As measured, unstrained Fe3Ge (Pm-3m) has an ordered moment of 2.2 μB (for Fe, by magnetisation measurements). r2SCAN predicts that Fe3Ge in Fm-3m (+1% biaxial strain in the (110) plane) has a DOS near EF (about ±0.2 eV) of 0.798 states/eV per atom, a mean Fermi speed of 3.482 10⁵ m/s, a DOS spin polarization near EF of -52.43 %, a maximum spin magnetic moment on a single atom of 2.715 μB, an energy relative to the unstrained structure of 1.620 meV atom⁻¹ and a mean biaxial stress (tension positive) of 1.939 GPa.
PET-OMat-S (machine-learned potential) gives ZrTi2W in P4/mmm, No. 123 a bulk elastic modulus of 109 GPa.
r2SCAN predicts that Mg2Cd3S3Se2 in R3m (+3% biaxial strain in the (0001) plane, other dimensions held) has an energy relative to the unstrained structure of 17.27 meV atom⁻¹ and a mean biaxial stress (tension positive) of 3.381 GPa.
r2SCAN gives Ta2Zr2Ru in I4/mmm (remark: doubtful: it relaxed to a cell whose proportions differ from the given one's by over 8%) a ΔHf of -0.14 eV atom⁻¹.
r2SCAN+D4 gives BeMgZn2S4 in P-42m, No. 111 an effective mass of electrons of 0.27 m_0.
PET-MAD-S 1.6 (machine-learned potential) gives Li2Cu2TiS4 in I-42m, No. 121 (remark: without LO-TO splitting) a top zone-centre optical mode of 451 1/cm.
PET-MAD-S 1.6 (machine-learned potential) gives AgCdSn in I4mm, No. 107 a lowest ω_opt(Γ) (< 0 if imaginary) of 23.85 1/cm.
HSE06 predicts that Sc2GaAlN4 in I-4, No. 82 ((001) biaxial strain, ε = +1.6%) has a computed Eg^dir of 4.221 eV.
HSE06 predicts that HfPd in Pmma, No. 51 has a DOS near EF (about ±0.2 eV) of 0.434 states/eV per atom and a mean Fermi speed of 5.282 10⁵ m/s.
Experiment gives unstrained Ti (P63/mmc) a volume of 17.66 Å³/atom (diffraction). HSE06 predicts that Ti in P6/mmm (+0.75% uniaxial strain along [0001]) has a volume per atom of 17.0 Å3/atom.
MACE-MPA-0 (machine-learned potential) gives NbAu2 in I4/mmm, No. 139 a polycrystalline shear modulus in the Voigt-Reuss-Hill approximation of 43.71 GPa, an E_Hill of 120.3 GPa, an elastic constant C11 of 202.0 GPa, an elastic constant C12 of 134.9 GPa, an elastic constant C13 of 145.4 GPa and an elastic constant C33 of 206.1 GPa.
PBEsol predicts that In3GaP2Sb2 in Cm, No. 8 (under 3 GPa) (remark: without LO-TO splitting) has a top zone-centre optical mode of 337 1/cm.
PBEsol predicts that NbRu2 in P6_3/mmc, No. 194 (constrained to the MoRu2 lattice) has a ρλ along the c-axis of 8.532 10⁻¹⁶ Ω m².
r2SCAN+rVV10 predicts that Al4NP2Bi in Pmm2, No. 25 has a computed band-gap energy of 0.00 eV.
PBEsol gives Ti6VMoC4 in R3m, No. 160 a crystal density of 5.362 g/cc, an average nearest-neighbor distance ⟨dNN⟩ of 2.043 Å, a cell length a of 5.958 Å, a unit-cell parameter c of 14.57 Å and a mean bond length between the V site and its 3 nearest neighbours of 1.975 Å.
HSE06 predicts that Rb2HgSiSe4 in I-42m, No. 121 (remark: without LO-TO splitting) has a top zone-centre optical mode of 411 1/cm.
MACE-MPA-0 (machine-learned potential) gives RhPt5 in Cmmm, No. 65 a volume per atom of 15.4 Å3/atom.
PBEsol gives LuZnNO in P4/mmm, No. 123 a lowest ω_opt(Γ) (< 0 if imaginary) of -124.6 1/cm.
WC gives Zr2ZnN in Cmcm a DOS near EF (about ±0.2 eV) of 0.502 states/eV per atom.
r2SCAN gives Cu3Au-type Ni3Sn a bulk elastic modulus of 187 GPa.
PBEsol predicts that Ga5P2As3 in Cm (at 6 GPa) has a lowest ω_opt(Γ) (< 0 if imaginary) of 64.12 1/cm.
HISS gives GaIn4P2As3 in Imm2 (+2% biaxial strain in the (001) plane) a computed band-gap energy of 1.14 eV.
r2SCAN0 gives Rb2TeO4 in I4/mmm, No. 139 a computed Eg^dir of 4.718 eV.
PET-OMAD-S (machine-learned potential) gives Al2GaP3 in R3, No. 146 a volume per atom of 20.4 Å3/atom.